FeO (space group C2/c, No. 15)
functional: HSE06, on the structure from r2SCAN+U, of the electrons alone, at long wavelengths
n (HSE06): 2.213
birefringence at the HSE06 level: 0.060
experiment: FeO (Fm-3m): refractive index = 2.32 (at 589 nm, approximate value)

Cd2Zn2TeSe3 (space group C2, No. 5)
functional: HSE06, on the structure from r2SCAN, of the electrons alone, at long wavelengths
n (HSE06): 2.537
birefringence at the HSE06 level: 0.025

ilmenite-type ZnSnO3 (space group R-3, No. 148)
functional: HSE06, on the structure from r2SCANh, of the electrons alone, at long wavelengths
n (HSE06): 1.991
birefringence at the HSE06 level: 0.071

FeNb2O6 (space group Pbcn, No. 60)
functional: HSE06, on the structure from r2SCAN+U, of the electrons alone, at long wavelengths
n (HSE06): 2.378
birefringence at the HSE06 level: 0.466

BaY2(SeO3)4 (space group P-1)
functional: HSE06, on the structure from r2SCANh, of the electrons alone, at long wavelengths
n (HSE06): 1.707
birefringence at the HSE06 level: 0.100

YMoN3 (space group C2/c)
functional: HSE06, on the structure from r2SCAN, of the electrons alone, at long wavelengths
n (HSE06): 2.587
birefringence at the HSE06 level: 0.221

Cd2Sb2O7 (space group Fd-3m, No. 227)
functional: HSE06, on the structure from r2SCAN, of the electrons alone, at long wavelengths
n (HSE06): 1.996
birefringence at the HSE06 level: 0.000

TbSnO3Cl (space group C2/m, No. 12)
functional: HSE06, on the structure from r2SCANh, of the electrons alone, at long wavelengths
n (HSE06): 1.869
birefringence at the HSE06 level: 0.036

RbFeTi3O8 (space group Cm)
functional: HSE06, on the structure from r2SCAN+U, of the electrons alone, at long wavelengths
n (HSE06): 2.199
birefringence at the HSE06 level: 0.232

ilmenite-type MnSnO3 (space group R-3, No. 148)
functional: HSE06, on the structure from r2SCAN, of the electrons alone, at long wavelengths
n (HSE06): 2.001
birefringence at the HSE06 level: 0.069

Ba5Y8Mn4O21 (space group I4/m, No. 87)
functional: HSE06, on the structure from r2SCAN+U, of the electrons alone, at long wavelengths
n (HSE06): 2.010
birefringence at the HSE06 level: 0.019

AgZn2BO4 (space group I-42m, No. 121)
functional: HSE06, on the structure from r2SCANh, of the electrons alone, at long wavelengths
n (HSE06): 1.978
birefringence at the HSE06 level: 0.040

chalcopyrite CuBSe2 (space group I-42d, No. 122)
functional: HSE06, on the structure from r2SCANh, of the electrons alone, at long wavelengths
n (HSE06): 2.790
birefringence at the HSE06 level: 0.028

alamosite (PbSiO3)
functional: HSE06, on the structure from r2SCAN0, of the electrons alone, at long wavelengths
n (HSE06): 1.871
birefringence at the HSE06 level: 0.015
experiment: refractive index = 1.961 (at 589 nm, middle principal value), size of the birefringence = 0.021 (alamosite, single crystal, at 589 nm)

CdNi2TeO6 (space group R3, No. 146)
functional: HSE06, on the structure from r2SCAN+U, of the electrons alone, at long wavelengths
n (HSE06): 2.053
birefringence at the HSE06 level: 0.024

BaZr6O13 (space group P-1, No. 2)
functional: HSE06, on the structure from r2SCANh, of the electrons alone, at long wavelengths
n (HSE06): 2.002
birefringence at the HSE06 level: 0.066

La2NiTiO6 (space group P21/c, No. 14)
functional: HSE06, on the structure from r2SCAN+U, of the electrons alone, at long wavelengths
n (HSE06): 2.211
birefringence at the HSE06 level: 0.026

BaCdO2 (space group Pnma)
functional: HSE06, on the structure from r2SCAN, of the electrons alone, at long wavelengths
n (HSE06): 2.076
birefringence at the HSE06 level: 0.019

LiTiVO4 (space group P43)
functional: HSE06, on the structure from r2SCAN+U, of the electrons alone, at long wavelengths
n (HSE06): 2.126
birefringence at the HSE06 level: 0.028

Y3In2Ga3O12 garnet
functional: HSE06, on the structure from r2SCAN, of the electrons alone, at long wavelengths
n (HSE06): 1.920
birefringence at the HSE06 level: 0.000

orthorhombic CaHfO3 (space group Pnma)
functional: HSE06, on the structure from r2SCAN, of the electrons alone, at long wavelengths
n (HSE06): 1.965
birefringence at the HSE06 level: 0.014

calcite-type FeBO3 (space group R-3c, No. 167)
functional: HSE06, on the structure from r2SCAN+U, of the electrons alone, at long wavelengths
n (HSE06): 2.103
birefringence at the HSE06 level: 0.069
experiment: refractive index = 2.1 (calcite type, single crystal, at 525 nm)

GdScO3 (space group Pnma)
functional: HSE06, on the structure from r2SCAN, of the electrons alone, at long wavelengths
n (HSE06): 2.051
birefringence at the HSE06 level: 0.049
experiment: GdScO3 (Pnma): refractive index = 2.17 (film, ellipsometry at 400 nm)

Ti2VO5 (space group C2/c, No. 15)
functional: HSE06, on the structure from r2SCAN+U, of the electrons alone, at long wavelengths
n (HSE06): 2.890
birefringence at the HSE06 level: 0.713

chalcopyrite ZnGeP2 (space group I-42d, No. 122)
functional: HSE06, on the structure from r2SCAN+rVV10, of the electrons alone, at long wavelengths
n (HSE06): 3.104
birefringence at the HSE06 level: 0.032
experiment: refractive index = 3.14 (at 2300 nm), size of the birefringence = 0.039 (single crystal, positive uniaxial)

In3GaO6 (space group R-3, No. 148)
functional: HSE06, on the structure from r2SCAN, of the electrons alone, at long wavelengths
n (HSE06): 1.994
birefringence at the HSE06 level: 0.028

CdGaSbS (space group R3m, No. 160)
functional: HSE06, on the structure from r2SCANh, of the electrons alone, at long wavelengths
n (HSE06): 2.925
birefringence at the HSE06 level: 0.212

Li2TeO4 (space group P4122, No. 91)
functional: HSE06, on the structure from r2SCANh, of the electrons alone, at long wavelengths
n (HSE06): 1.741
birefringence at the HSE06 level: 0.028

Ca3VN3 (space group Cmcm, No. 63)
functional: HSE06, on the structure from r2SCAN, of the electrons alone, at long wavelengths
n (HSE06): 2.516
birefringence at the HSE06 level: 0.619

Li3Mn2Cl8 (space group P2/c, No. 13)
functional: HSE06, on the structure from r2SCAN+U+rVV10, of the electrons alone, at long wavelengths
n (HSE06): 1.821
birefringence at the HSE06 level: 0.172

Lu6WO12 (space group R-3, No. 148)
functional: HSE06, on the structure from r2SCAN+rVV10, of the electrons alone, at long wavelengths
n (HSE06): 2.019
birefringence at the HSE06 level: 0.046

MgNi4O8 (space group R-3m)
functional: HSE06, on the structure from r2SCAN+U, of the electrons alone, at long wavelengths
n (HSE06): 2.570
birefringence at the HSE06 level: 1.106